With DFT-r2SCAN, we obtain for Pt incorporated on the Pd sublattice (Pt_Pd) (next to 2 Au and 10 Pd) in cubic Pd7Au (Fm-3m, No. 225) (on 1 of 28 sublattice sites) a near-Fermi-level density of states (DOS, window half-width ≈ 0.4 eV) of 1.468 states/eV per atom. Calculations on a neutral vacancy on the Li sublattice (V_Li) in tetragonal CsLiMgS2 (I-4m2, No. 119) (supercell size: 25 atoms) with DFT-r2SCAN yield a net spin magnetisation per cell of 1 μB and a maximum site-projected spin moment of 0.150 μB. With DFT-r2SCAN, we obtain for Ge incorporated on the Si sublattice (Ge_Si) in orthorhombic TiPdSi (Pnma, No. 62) (on 1 of 8 sublattice sites) an energy of substitution of 0.40 eV. Calculations on neutral antisite Ni on the Al sublattice (Ni_Al) (next to 9 Al and 3 Ni) in monoclinic NiCuAl2 (Cm, No. 8) (supercell size: 36 atoms) with DFT-HSE06 yield a near-Fermi-level density of states (DOS, window half-width ≈ 0.4 eV) of 0.374 states/eV per atom. With DFT-PBEsol, we obtain for monoclinic Mg3ZnAg2F10 (Cm, No. 8) (remark: doubtful) a hole eff. mass (directional harmonic avg.) of 4.179 m0. Calculations on WPtAg (P4/nmm) with EAM (force field) yield a V/N of 16.4 Å3/atom. With DFT-r2SCAN, we obtain for trigonal Ga3BN2P2(11-20) surface (P3m1, No. 156) (6.7 Å thick film) a surface energy per unit area of 0.51 J/m^2. Calculations on a neutral N vacancy (site 3 of 8) in Ti3Mo4RuN8 (Cm) (32-atom cell) with DFT-HSE06 yield a near-Fermi-level density of states (DOS, window half-width ≈ 0.4 eV) of 0.255 states/eV per atom. With DFT (LDA), we obtain for cubic MgAgSn(110) surface (F-43m, No. 216) (4.6 Å thick film) (remark: doubtful: it includes the strain energy of another functional's geometry) a surface energy per unit area of 0.89 J/m^2. Calculations on a slab cut parallel to the (10-10) plane of Ag2CrO2 (film thickness ~10 Å) with PBEsol+DMFT yield a calculated energy band gap of 0.00 eV. Calculations on a neutral Ge vacancy in Ag2In2GeSe6 (Cc) (44-atom cell, from the pure elements) with DFT-HSE06 (remark: doubtful: it includes the strain energy of another functional's geometry) yield a defect formation energy of 2.66 eV. Calculations on rhombohedral Li2YO6I(11-20) surface (R-3, No. 148) (10.3 Å thick film) with HISS (remark: doubtful: it includes the strain energy of another functional's geometry) yield a surface energy per unit area of 1.61 J/m^2. With r2SCAN+D3(BJ), we obtain for In incorporated on the Ta sublattice (In_Ta) in rhombohedral tantalum(IV) sulfide (R-3m, No. 166) (25% In-doped) an a-axis lattice constant of 3.500 Å, a length of lattice vector c of 17.88 Å, an average distance from the impurity site to the 6 nearest atoms of 2.572 Å and an atomic volume change ΔΩ/Ω0 of 6.727 %. With DFT-PBEsol, we obtain for a neutral La vacancy (17-fold site) in La2RhPtZn4 (Amm2) (32-atom cell) (remark: doubtful: it relaxed to a cell whose proportions differ from the given one's by over 8%) a near-Fermi-level density of states (DOS, window half-width ≈ 0.4 eV) of 0.531 states/eV per atom. Calculations on pyrochlore neodymium tin oxide with DFT-HSE06 yield a calculated maximum bandgap in the neighbourhood of the Fermi energy of 4.485 eV, a calculated HOMO-LUMO gap of 4.485 eV and a maximum site-projected spin moment of 2.883 μB. As measured, Nd2Sn2O7 (Fd-3m) has a band gap of 3.5 eV (pyrochlore) and an ordered moment of 1.708 μB (pyrochlore, powder, for Nd, 0.06 K, quoted from earlier experiment). With DFT-PBEsol, we obtain for the (100) surface of ZrMnPt2 (I-4m2) (5.9 Å film) a net spin moment of 0.93 μB/atom.